{"formula": "NiHf₄Ge₄", "sg": "C2/m", "case": "(110) face, 13.8 Å film", "xc": "HSE06", "calculated band gap [eV]": 0.00}
{"formula": "orthorhombic inverse perovskite Sr₃SiO", "case": "(100) face, 7.1 Å film", "xc": "HSE06", "calculated band gap [eV]": 0.50, "lab value": "Sr3SiO (Pnma): optical gap = 0.84 eV (from a Tauc plot for a direct gap, at room temperature, by diffuse reflectance, on a pressed powder)"}
{"formula": "BiInS₂", "case": "(100)-oriented slab, about 12 Å thick (on the ordered crystal's own axes), with Te for the outermost S", "xc": "HISS+SOC", "calculated band gap [eV]": 0.00}
{"formula": "Ga₂CuPSe₂", "sg": "I4̄m2", "xc": "PBEsol", "calculated band gap [eV]": 0.16}
{"formula": "Pb₂InFe₃", "sg": "Cmmm", "xc": "HSE06", "calculated band gap [eV]": 0.00}
{"formula": "Ho₂O₃", "sg": "P3̄m1", "xc": "HSEsol", "remark": "not the ground state", "calculated band gap [eV]": 5.53, "lab value": "Ho2O3 (Ia-3): band gap = 5.3 eV"}
{"formula": "BiAgSr₂", "sg": "Fm3̄m", "case": "(110) face, 11.2 Å film", "xc": "HSE12s", "calculated band gap [eV]": 0.17}
{"formula": "Al₃PdCa₂", "sg": "P6₃/mmc", "case": "(101̄0) face, 9.7 Å film", "xc": "HSE06", "calculated band gap [eV]": 0.00}
{"formula": "AgCs₅Br₄", "sg": "I4/mmm", "case": "(110) face, 10.8 Å film", "xc": "HSE06", "calculated band gap [eV]": 2.31}
{"formula": "Rb2Ga2As2O", "sg": "C2/m", "xc": "HSE06", "calculated band gap [eV]": 1.72}
{"formula": "Mg₂RaS₃", "sg": "Immm", "case": "(010) face, 13.0 Å film", "xc": "r2SCAN+D4", "calculated band gap [eV]": 2.50}
{"formula": "TlBeBr₃", "sg": "C2/m", "case": "(001) face, 5.4 Å film", "xc": "PBEsol", "calculated band gap [eV]": 3.66}
{"formula": "WMo2S5Te", "sg": "Cm", "case": "sheet, 3 layers", "xc": "rVV10", "calculated band gap [eV]": 0.00}
{"formula": "Ni₂Co₂Fe", "sg": "R3m", "case": "(112̄0) face, 3.7 Å film", "xc": "PBEsol", "calculated band gap [eV]": 0.00}
{"formula": "NaLuSeS", "sg": "P2/m", "xc": "HSE06", "calculated band gap [eV]": 2.95}
{"formula": "SnInCo₂La₁₀", "sg": "I4/mmm", "xc": "SG4", "calculated band gap [eV]": 0.00}
{"formula": "MoV₂Ge₆", "sg": "C222", "xc": "PBEsol+DMFT", "calculated band gap [eV]": 0.00}
{"formula": "MnHgTe2", "sg": "R-3m", "case": "(11-20) surface, 7.6 Å film", "xc": "r2SCAN", "calculated band gap [eV]": 0.00}
{"formula": "Cu2InAlSe4", "sg": "I-42m", "xc": "HSE12", "calculated band gap [eV]": 1.55}
{"formula": "SnAl₂HgO₆", "sg": "R3̄", "xc": "LDA", "calculated band gap [eV]": 1.78}
{"formula": "ordered In₀.₄Ga₀.₆As₀.₂Sb₀.₈", "sg": "R3m", "xc": "LDA", "calculated band gap [eV]": 0.00}
{"formula": "Be2HgZnS4", "sg": "Cm", "case": "(010) surface, 3.7 Å film", "xc": "HSE06", "calculated band gap [eV]": 4.03}
{"formula": "MoNbN", "sg": "P3m1", "xc": "WC", "calculated band gap [eV]": 0.00}
{"formula": "PtTa₈", "sg": "I4/mmm", "case": "(100) face, 4.8 Å film", "xc": "HSE06", "calculated band gap [eV]": 0.00}
{"formula": "PuOBr", "sg": "P4/nmm", "case": "(100) face, 4.0 Å film", "xc": "r2SCAN", "calculated band gap [eV]": 0.63}
{"formula": "InRh₃Mg₂", "sg": "P4/mmm", "case": "(110) face, 8.9 Å film", "xc": "HSE06", "calculated band gap [eV]": 0.00}
{"formula": "Mg3Hf2ZrN6", "sg": "C2/m", "xc": "GLLB-SC", "calculated band gap [eV]": 2.67}
{"formula": "Ag₅Au₆Ge", "sg": "Immm", "case": "(001) face, 6.1 Å film", "xc": "HSE06", "calculated band gap [eV]": 0.00}
{"formula": "GdNiO3", "sg": "Pnma", "case": "(100) surface, 5.5 Å film", "xc": "HISS", "calculated band gap [eV]": 2.18}
{"formula": "AlGa₂Ru₃", "sg": "Cmmm", "xc": "HSE06", "calculated band gap [eV]": 0.00}
{"formula": "MgAg2SiTeS3", "sg": "Cm", "xc": "HSE06", "calculated band gap [eV]": 1.91}
{"formula": "WNbTaSi₆", "sg": "Fmm2", "xc": "HSE06", "calculated band gap [eV]": 0.00}